Calculated properties

crystal, space group, functional, remark, result, expt.
Co3Pt, Pm-3m, DFT (r2SCAN), -, highest magnetic moment on any atom 2.12 Bohr magnetons; spontaneous magnetization 1.52 T; absolute DOS spin polarization at E_F 67 %; energy of the lowest non-ferromagnetic order relative to the ferromagnetic state 165 meV per magnetic atom, "Co3Pt (hexagonal, P63/mmc): saturation magnetisation 1.382 T"
NbMn₂P₁₂ (niobium manganese phosphide), C2/c, r2SCAN+rVV10, -, highest magnetic moment on any atom 0.46 Bohr magnetons; spontaneous magnetization 0.00 T; energy of the lowest non-ferromagnetic order relative to the ferromagnetic state -30 meV per magnetic atom, -
Fe₅Ge₂ (iron germanide), R3̄m, DFT (r2SCAN), -, highest magnetic moment on any atom 2.83 Bohr magnetons; spontaneous magnetization 1.66 T; absolute DOS spin polarization at E_F 13 %; energy of the lowest non-ferromagnetic order relative to the ferromagnetic state 94 meV per magnetic atom, -
intermetallic FeCoSn₄, I422, DFT (r2SCAN), -, highest magnetic moment on any atom 2.53 Bohr magnetons; spontaneous magnetization 0.00 T; absolute DOS spin polarization at E_F 0.00 %; energy of the lowest non-ferromagnetic order relative to the ferromagnetic state -7 meV per magnetic atom, -
Fe₂CoB₂ (iron cobalt boride), P4/mbm, DFT (r2SCAN), -, highest magnetic moment on any atom 2.36 Bohr magnetons; spontaneous magnetization 1.68 T; absolute DOS spin polarization at E_F 45 %; energy of the lowest non-ferromagnetic order relative to the ferromagnetic state 116 meV per magnetic atom, -
KGe₂V₃O₉, P6₃/mmc, r2SCAN+U, -, highest magnetic moment on any atom 1.49 Bohr magnetons; spontaneous magnetization 0.00 T; energy of the lowest non-ferromagnetic order relative to the ferromagnetic state -4 meV per magnetic atom, -
Cs₂CoO₃ (cesium cobalt oxide), Cmce, DFT (r2SCAN), -, highest magnetic moment on any atom 2.75 Bohr magnetons; spontaneous magnetization 0.00 T; energy of the lowest non-ferromagnetic order relative to the ferromagnetic state -301 meV per magnetic atom, -
vanadyl molybdate, P4/n, r2SCAN+U+rVV10, -, highest magnetic moment on any atom 0.67 Bohr magnetons; spontaneous magnetization 0.00 T; energy of the lowest non-ferromagnetic order relative to the ferromagnetic state -8 meV per magnetic atom, "ordered moment 0.41 μB (for V, 2 K, neutron powder diffraction)"
Cu₁₅Mg₈CrO₃₂ (copper magnesium chromium oxide), C2/m, r2SCAN+U, the magnetic order is undecided, highest magnetic moment on any atom 2.34 Bohr magnetons; spontaneous magnetization 0.06 T; energy of the lowest non-ferromagnetic order relative to the ferromagnetic state 0.0 meV per magnetic atom, -
Cr₈WMo₇F₄₈ (chromium tungsten molybdenum fluoride), R3̄, r2SCAN+U, the magnetic order is undecided, highest magnetic moment on any atom 2.38 Bohr magnetons; spontaneous magnetization 0.00 T; energy of the lowest non-ferromagnetic order relative to the ferromagnetic state -7 meV per magnetic atom, -
Sc₆Mg₂C (scandium magnesium carbide), Fm3̄m, r2SCAN+rVV10, -, highest magnetic moment on any atom 0.04 Bohr magnetons; spontaneous magnetization 0.03 T; absolute DOS spin polarization at E_F 43 %, -
Sc₇MoB₂₄O₄₈, P1, DFT (r2SCAN), the magnetic order is undecided, highest magnetic moment on any atom 1.72 Bohr magnetons; spontaneous magnetization 0.04 T; energy of the lowest non-ferromagnetic order relative to the ferromagnetic state 0.0 meV per magnetic atom, -
NiAsO₃, P3̄1m, r2SCAN+U, -, highest magnetic moment on any atom 1.70 Bohr magnetons; spontaneous magnetization 0.00 T; energy of the lowest non-ferromagnetic order relative to the ferromagnetic state -11 meV per magnetic atom, -
U₂C₂Se, C2/c, r2SCAN+rVV10, -, highest magnetic moment on any atom 1.75 Bohr magnetons; spontaneous magnetization 0.00 T; absolute DOS spin polarization at E_F 0.00 %; energy of the lowest non-ferromagnetic order relative to the ferromagnetic state -12 meV per magnetic atom, -
Ba₇Sr₈MnO₁₆ (barium strontium manganese oxide), C2/m, r2SCAN0, the magnetic order is undecided, highest magnetic moment on any atom 4.13 Bohr magnetons; spontaneous magnetization 0.00 T; energy of the lowest non-ferromagnetic order relative to the ferromagnetic state 0.0 meV per magnetic atom, -
Mg7ReO6(O2)5, P1, PBE0, the magnetic order is undecided, highest magnetic moment on any atom 0.58 Bohr magnetons; spontaneous magnetization 0.05 T; energy of the lowest non-ferromagnetic order relative to the ferromagnetic state 1 meV per magnetic atom, -
V2O3, Ibca, r2SCAN+U, the magnetic order is undecided, highest magnetic moment on any atom 1.54 Bohr magnetons; spontaneous magnetization 0.00 T; energy of the lowest non-ferromagnetic order relative to the ferromagnetic state -1 meV per magnetic atom, "V2O3 (monoclinic, C2/c): ordered moment 1.2 μB (for V, neutron diffraction)"
La₅Pb₂Sb (lanthanum lead antimonide), Pbam, r2SCAN+rVV10, -, highest magnetic moment on any atom 0.25 Bohr magnetons; spontaneous magnetization 0.06 T; absolute DOS spin polarization at E_F 2 %; energy of the lowest non-ferromagnetic order relative to the ferromagnetic state 16 meV per magnetic atom, -
intermetallic Th₆MnTl₂, P6̄2m, DFT (r2SCAN), -, highest magnetic moment on any atom 2.91 Bohr magnetons; spontaneous magnetization 0.00 T; absolute DOS spin polarization at E_F 0.00 %; energy of the lowest non-ferromagnetic order relative to the ferromagnetic state -11 meV per magnetic atom, -
Cu2MnSiTe4, I-42m, r2SCAN+rVV10, -, highest magnetic moment on any atom 4.34 Bohr magnetons; spontaneous magnetization 0.00 T; energy of the lowest non-ferromagnetic order relative to the ferromagnetic state -9 meV per magnetic atom, -
Ba₆Pd₂O (barium palladium oxide), C2/c, DFT (r2SCAN), the magnetic order is undecided, highest magnetic moment on any atom 0.03 Bohr magnetons; spontaneous magnetization 0.03 T; absolute DOS spin polarization at E_F 13 %, -
calcium manganite, Pnma, r2SCAN+U, -, highest magnetic moment on any atom 2.53 Bohr magnetons; spontaneous magnetization 0.00 T; energy of the lowest non-ferromagnetic order relative to the ferromagnetic state -19.9 meV per magnetic atom, "ordered moment 2.75 μB (orthorhombic perovskite, for Mn)"
Gd₂BiN (gadolinium bismuth nitride), P4/nmm, DFT (r2SCAN), the magnetic order is undecided, highest magnetic moment on any atom 6.92 Bohr magnetons; spontaneous magnetization 1.69 T; absolute DOS spin polarization at E_F 100 %; energy of the lowest non-ferromagnetic order relative to the ferromagnetic state 1 meV per magnetic atom, -
intermetallic FeNiPt₂, P4/mmm, DFT (r2SCAN), -, highest magnetic moment on any atom 3.49 Bohr magnetons; spontaneous magnetization 1.11 T; absolute DOS spin polarization at E_F 52 %; energy of the lowest non-ferromagnetic order relative to the ferromagnetic state 36 meV per magnetic atom, -
Mn₆Co₅Ge (manganese cobalt germanide), Cmmm, DFT (r2SCAN), -, highest magnetic moment on any atom 3.23 Bohr magnetons; spontaneous magnetization 2.13 T; absolute DOS spin polarization at E_F 12 %; energy of the lowest non-ferromagnetic order relative to the ferromagnetic state 75 meV per magnetic atom, -
Mn₂Ni₂GeSi, Pmc2₁, DFT (r2SCAN), -, highest magnetic moment on any atom 3.35 Bohr magnetons; spontaneous magnetization 0.98 T; absolute DOS spin polarization at E_F 29 %; energy of the lowest non-ferromagnetic order relative to the ferromagnetic state 38 meV per magnetic atom, -
Sr15CuGe16O48, I4mm, DFT (r2SCAN), the magnetic order is undecided, highest magnetic moment on any atom 0.63 Bohr magnetons; spontaneous magnetization 0.01 T; energy of the lowest non-ferromagnetic order relative to the ferromagnetic state 0.0 meV per magnetic atom, -
intermetallic Ti₃NiZn₂, P3̄m1, r2SCAN+rVV10, -, highest magnetic moment on any atom 0.76 Bohr magnetons; spontaneous magnetization 0.31 T; absolute DOS spin polarization at E_F 10 %; energy of the lowest non-ferromagnetic order relative to the ferromagnetic state 9 meV per magnetic atom, -
CuMnTiS₄ (copper manganese titanium sulfide), Imma, DFT (r2SCAN), -, highest magnetic moment on any atom 3.71 Bohr magnetons; spontaneous magnetization 0.37 T; absolute DOS spin polarization at E_F 94 %; energy of the lowest non-ferromagnetic order relative to the ferromagnetic state 22 meV per magnetic atom, -
Y2Co2Al, Immm, r2SCAN+rVV10, the magnetic order is undecided, highest magnetic moment on any atom 1.23 Bohr magnetons; spontaneous magnetization 0.00 T; absolute DOS spin polarization at E_F 0.00 %; energy of the lowest non-ferromagnetic order relative to the ferromagnetic state -1 meV per magnetic atom, -
CdCo₁₆Ge₇O₃₂, Cm, hybrid DFT (HSE06), -, highest magnetic moment on any atom 2.96 Bohr magnetons; spontaneous magnetization 0.00 T; energy of the lowest non-ferromagnetic order relative to the ferromagnetic state -6 meV per magnetic atom, -
alpha-manganese sulfate, -, r2SCAN+U, -, highest magnetic moment on any atom 4.25 Bohr magnetons; spontaneous magnetization 0.00 T; energy of the lowest non-ferromagnetic order relative to the ferromagnetic state -5 meV per magnetic atom, "ordered moment 4.8 μB (orthorhombic, for Mn, 4.2 K)"